## K2BeO2 (P21/c, No. 14), O-site N (N_O) (next to 1 Be), substituted fraction x = 1/16
MACE-MPA-0 (machine-learned potential) results
energy of substitution: 5.5 eV

## CeRuSiH (P4/nmm, No. 129)
PBEsol+SOC results
magnetic moment per atom: 0.1 μB per atom

## La4SbSe2S (Imma, No. 74)
DFT-PBEsol results
lowest Γ-point phonon frequency excluding acoustic modes (imaginary reported as negative): 63.34 cm-1

## YAu3 (Pmmn, No. 59)
r2SCAN+rVV10 results
cell volume per atom: 19 Å³/atom

## YbHg (Pm-3m, No. 221), Yb-site Ti (Ti_Yb), substituted fraction x = 1/16
SevenNet-0 (machine-learned potential) results
energy of substitution: 1.5 eV

## Pd5Au7, (100)-oriented slab, t_film ≈ 13 Å, surface ∥ parent {10-12}_hex, Ni replacing the outermost Au
DFT-r2SCAN results
magnetic moment per atom: 0.1 μB per atom

## MgSc5Zn4 (P4/mmm)
DFT-r2SCAN results
formation energy from the elements: -0.3 eV/atom

## Ca2Pd4SnSi3 (P-4m2)
MVS results
N(E) within ~0.4 eV of E_F: 0.430 states/eV per atom

## Fe3Si(0001) surface (P63/mmc, No. 194), film thickness 6.1 Å
DFT-HSE06 results
N(E) within ~0.2 eV of E_F: 0.291 states/eV per atom
spin polarization near E_F: -8.77 %
largest local spin magnetic moment μ_spin: 2.952 μB

## In2Se (P63/mmc, No. 194), neutral missing In atom (v_In), 24-atom supercell
DFT-r2SCAN results
mean outward relaxation of the nearest neighbours around the defect: -0.121 Å
maximum host-atom displacement Δr_max: 0.323 Å

## TaNbN (P21/m), (010) surface, 7.7 Å film
TM results
N(E) within ~0.2 eV of E_F: 0.639 states/eV per atom

## RuIrPd(11-20) surface (P3m1, No. 156), film thickness 8.1 Å
DFT-HSE06 results
work function Φ: 4.6 eV

## BaGaGeH(11-20) surface (P3m1, No. 156), film thickness 10.8 Å
MACE-MPA-0+D3(BJ) (machine-learned potential) results
surface energy: 0.9 J/m²

## YbNi2P2 (I4/mmm), (100) surface, 7.7 Å film
DFT-HSE06 results
N(E) within ~0.2 eV of E_F: 0.365 states/eV per atom

## CaZrO3 (Cmcm, No. 63)
DFT-r2SCAN results
cell volume per atom: 13 Å³/atom
expt.: CaZrO3 (Pm-3m): volume 12.99 Å³/atom (diffraction)

## Nb10Ge7 (P-31m, No. 162), neutral missing Nb atom (v_Nb) (site 2 of 3), 34-atom supercell
SOGGA results
N(E) within ~0.4 eV of E_F: 0.559 states/eV per atom

## Ti6NbMoCo4 (I4/mmm)
WC results
N(E) within ~0.4 eV of E_F: 1.052 states/eV per atom

## AuCu4(110) surface (I4/m, No. 87), film thickness 4.1 Å
DFT-HSE06 results
remark: doubtful: it includes the strain energy of another functional's geometry
surface energy: 1.4 J/m²
expt.: Cu0.8Au0.2 (alloy): mean surface energy 1.16 J/m² (1123 K)

## W2RuNi (P4/mmm, No. 123), Ni-site Pd (Pd_Ni), substituted fraction x = 1/8
DFT-r2SCAN results
energy of substitution: 0.2 eV

## Mg3Zr4 (P63/m), neutral Mg vacancy, 28-atom cell, Zr-rich
SG4 results
E_form: 1.9 eV

## Y2ScIn3Se6 (C2/m, No. 12), Y-site Gd (Gd_Y), substituted fraction x = 1/6
DFT-r2SCAN results
energy of substitution: 0.2 eV

## C11b Cr2Al (I4/mmm, No. 139), Cr-site Na (Na_Cr), substituted fraction x = 1/18
DFT (LDA) results
N(E) within ~0.4 eV of E_F: 0.790 states/eV per atom

## ScWN3(010) surface (P21/m, No. 11), film thickness 5.2 Å
TM results
remark: doubtful: it includes the strain energy of another functional's geometry
surface energy: 1.7 J/m²

## In2ZrCl6(001) surface (C2/m, No. 12), film thickness 22.9 Å
SOGGA results
remark: doubtful: the cell may not be fully relaxed
theoretical minimum direct energy gap: 2.728 eV

## TaSn2(11-20) surface (P6222, No. 180), film thickness 11.6 Å
DFT-r2SCAN results
work function Φ: 4.2 eV

## Sr3Ag9In2 (C2/m), La substituting for Sr (18-fold site), 1 in 6
DFT-PBEsol results
energy of substitution: 0.1 eV

## InAl3P2As2 (Cm), (010) surface, 4.0 Å film
PET-MAD-S 1.6 (machine-learned potential) results
surface energy: 0.7 J/m²

## Ti2NiPtGe2 (P-4m2, No. 115)
DFT-r2SCAN results
B_0: 162 GPa

## orthorhombic LaYO3(100) surface (Pnma, No. 62), film thickness 12.1 Å
DFT-PBEsol results
E_vac − E_CBM: 2.0 eV

## Ga2SSe2 (Cm), (010) surface, 9.4 Å film
DFT-PBEsol results
surface energy: 0.4 J/m²

## BaPdGeSi2 (I4mm, No. 107), neutral antisite Pd on the Si sublattice (Pd_Si), vs. pure elements, 45 atoms/cell
DFT-PBEsol results
E_form: 0.2 eV

## Mn4FeNi3Ge4 (Imm2, No. 44)
SevenNet-0 (machine-learned potential) results
Γ-point frequency of the computational cell's topmost phonon branch: 265.3 cm-1
mixing enthalpy with respect to P63/mmc MnFeGe and P63/mmc MnNiGe: -11.16 meV per atom